DFT results

crystal, symmetry, system, method, remark, V/N [A^3/atom], experiment
Ni2SiO4, Fd-3m, -, GGA-PBEsol, -, 9, "volume 9.30 Å³/atom (296 K, diffraction)"
monoclinic PdPtSi₂, "Cc, monoclinic", +1% (010) biaxial strain, MACE-MPA-0 (machine-learned potential), -, 15, -
tetragonal ordered FeS₀.₅Se₀.₅, "P4mm, tetragonal", -, rVV10, doubtful, 18, -
tetragonal ordered Ba₀.₅Sr₀.₅TiO₃, "I4mm, tetragonal", +3% axial strain in the [100] direction, PET-OMAD-S (machine-learned potential), -, 12, -
tetragonal Ga₂InP₂Sb, "I-4m2, tetragonal", -, PET-OMat-S (machine-learned potential), -, 26, -
Ca3AsPO7, I4mm, -, PBE+D3(BJ), -, 12, -
trigonal SnO₂, "P3₁21, trigonal", -, MACE-MPA-0+D3(BJ) (machine-learned potential), -, 16, SnO2 (P42/mnm): volume 11.97 Å³/atom (diffraction)
alpha-quartz SiO₂, "P3₂21, trigonal", -, GGA-PBEsol, -, 13, "volume 12.58 Å³/atom (298 K, diffraction)"